DFT results

## SnSi2 (space group #74), +3% shear, axes [100] and [001]
GFN1-xTB (tight binding) results
energy relative to the unstrained cell: 2.930 meV/atom
shear stress: 1.247 GPa

## W4Se7S (space group #8), -2% equibiaxial strain in (001)
DFT-PBE results
remark: doubtful
mean electron mass: 0.43 electron masses

## TiReS3Se (space group P3m1)
PBE+D3(BJ) results
energy of formation: -0.76 eV per atom

## Ni3Ag3Sn2 (space group P4mm)
DFT (r2SCAN) results
density of states within about 0.2 eV of the Fermi level: 0.538 states/eV per atom

## HfSiC2 (space group #156)
WC results
mean electron mass: 0.59 electron masses

## zinc-blende SiGe (space group F-43m), -2% uniaxial strain along [111]
DFT (LDA) results
remark: doubtful: the k-points may have missed a band edge, or a crossing of bands
mean electron mass: 0.27 electron masses

## hexagonal Na3Sb (space group #194), 8 GPa
PET-OMAD-S (machine-learned potential) results
volume: 22.6 Å³ per atom
expt.: Na3Sb (P63/mmc) at ambient pressure: volume = 29.48 Å³/atom (diffraction)

## LiNbO3-type ZnGeO3 (space group #161), -2% equibiaxial strain in (0001)
DFT-PBE results
computed smallest direct gap: 1.817 eV

## perovskite CdSnO3
WC results
computed band gap: 0.91 eV
expt.: optical gap = 3.0 eV (at an unstated temperature)

## TiTaRu2 (space group Fm-3m)
DFT (r2SCAN) results
mean Fermi velocity: 3.553 10⁵ m/s

## Ho3Fe6Zn2 (space group Im-3m)
DFT-PBE results
energy of formation: -0.09 eV per atom

## Na2TaNbO6 (space group #123), -3% equibiaxial strain in (001)
DFT-PBE results
remark: doubtful
mean electron mass: 0.37 electron masses

## Co2NiAg (space group #156)
DFT-PBEsol results
lattice constant a: 2.575 Å
lattice constant c: 16.84 Å
density: 9.769 g/cm³
mean distance to the nearest neighbour: 2.467 Å
shortest distance from Ag to its first shell of neighbours: 2.575 Å
longest distance from Ag to its first shell of neighbours: 2.744 Å

## Mg3ZnO4 (space group #221), 15 GPa
rigid-ion Morse (force field) results
volume: 8.8 Å³ per atom

## cubic RuO4, 1 GPa
rev-vdW-DF2 results
volume: 14.3 Å³ per atom

## GaP (space group #166), 4 GPa
DFT (LDA) results
computed band gap: 0.61 eV
expt.: GaP (phase not stated) at ambient pressure: band gap = 2.26 eV (indirect, approximate)